DFT results

At the DFT-PBEsol level, a neutral N vacancy in TiNbCN [P4/mmm] (32-atom cell) shows an average DOS within approximately ±0.4 eV of the Fermi level of 0.384 states/eV per atom. According to DFT-PBEsol, AlCuRu [F-43m] has a V/N of 14.7 Å3/atom. At the PW91 level, the (0001) surface of D019 SnTi3 (slab thickness = 7.0 Å) (remark: doubtful: it includes the strain energy of another functional's geometry) shows a specific surface energy of 1.57 J m-2. At the DFT-r2SCAN level, neutral antisite nickel on the hafnium sublattice (Ni_Hf) in Ni4HfAs2 [P4_2/mnm] (supercell size: 28 atoms) shows an average DOS within approximately ±0.4 eV of the Fermi level of 0.676 states/eV per atom. At the BLYP+D3 level, the (11-20) surface of AlGaSb2 [P3m1] (slab thickness = 8.8 Å) shows an E_vac − E_CBM of 3.42 eV. At the PBE+D3(BJ) level, a neutral arsenic self-interstitial (As_i) in PdAs2 [I4/mmm] (supercell size: 27 atoms) shows an average DOS within approximately ±0.4 eV of the Fermi level of 0.400 states/eV per atom. At the PET-OMAD-S (machine-learned potential) level, the (11-20) surface of Ga2AlAsSb2 [P3m1] (8.5 Å film) shows a specific surface energy of 0.53 J m-2. According to LAK, PtPdSi2 [Pmc2_1] has an average DOS within approximately ±0.4 eV of the Fermi level of 0.237 states/eV per atom. At the DFT-HSE06 level, the (1 0 0) surface of SiSn [Pmma] (slab thickness 4.1 Å, H-passivated) shows an E_vac − E_VBM of 5.34 eV. At the DFT-PBE level, Pb5S4Te [C2/m] shows a ΔHf of -0.50 eV per atom. According to DFT (LDA), the (0 0 1) surface of BaSi [Cmcm] (slab thickness = 22.5 Å) has a work function φ of 2.17 eV. At the DFT-PBE level, InBP2 [P3m1] (remark: doubtful: it includes the strain energy of another functional's geometry) shows a ΔHf of 0.15 eV per atom. At the PBE+D3 level, the (11-20) surface of SrInAl2Sb [P3m1] (9.0 Å film) (remark: doubtful: it includes the strain energy of another functional's geometry) shows a specific surface energy of 0.62 J m-2. At the DFT-PBEsol level, the (10-10) surface of wurtzite SiC (slab thickness 13.3 Å, H-passivated) shows a calculated direct gap Eg,dir of 2.841 eV. Experiment gives bulk SiC (3C, F-43m) a smallest direct gap of 6.0 eV (298 K). At the DFT-PBEsol level, the (1 1 0) surface of PdPtGeSi [Pmc2_1] (slab thickness = 9.3 Å) shows an average DOS within approximately ±0.2 eV of the Fermi level of 0.353 states/eV per atom. According to PBE+D3(BJ), Ga substituting for Ge (next to 4 Ge) in SnGe2Si2 [R3m] (25% Ga) has an average DOS within approximately ±0.4 eV of the Fermi level of 0.193 states/eV per atom. According to HSE06@PBE, Zn4Se2TeS [I-42m] has a calculated energy gap of 2.28 eV. At the rev-vdW-DF2 level, Bi substituting for Se (site 3 of 4) in Hf2ZrTiSe8 [P-3m1] (12.5% Bi) shows an average DOS within approximately ±0.4 eV of the Fermi level of 0.293 states/eV per atom. At the DFT-PBEsol level, Ga3AlN4 [P3m1] shows a calculated energy gap of 2.31 eV. When Ga3AlN4 (alloy, P63mc) is measured, the band gap is 3.95 eV (film, 106 nm, 300 K, spectroscopic ellipsometry). According to DFT-r2SCAN, Cs2GeCl6 [Fm-3m] (remark: doubtful: it includes the strain energy of another functional's geometry) has a ΔHf of -1.64 eV per atom. Measurements on Cs2GeCl6 (Fm-3m) find a formation enthalpy of -1451 kJ/mol (single crystal, 298 K). According to DFT-PBE, the (001) surface of GaAlS3 [C2/m] (20.6 Å film) has an E_vac − E_VBM of 6.51 eV. According to PBE0, the (1 1 0) surface of xenotime YPO4 [I4_1/amd] (slab thickness = 12.2 Å) has an E_vac − E_CBM of 1.68 eV. At the DFT-PBE level, SnGeO4 [I41md] shows a ΔHf of -1.58 eV per atom. According to DFT-PBE, a neutral zirconium-site vacancy (V_Zr) in tetragonal ZrOS [P4/nmm] (24-atom host supercell, chemical potentials taken from the elemental phases) has a formation energy E_f of 10.01 eV.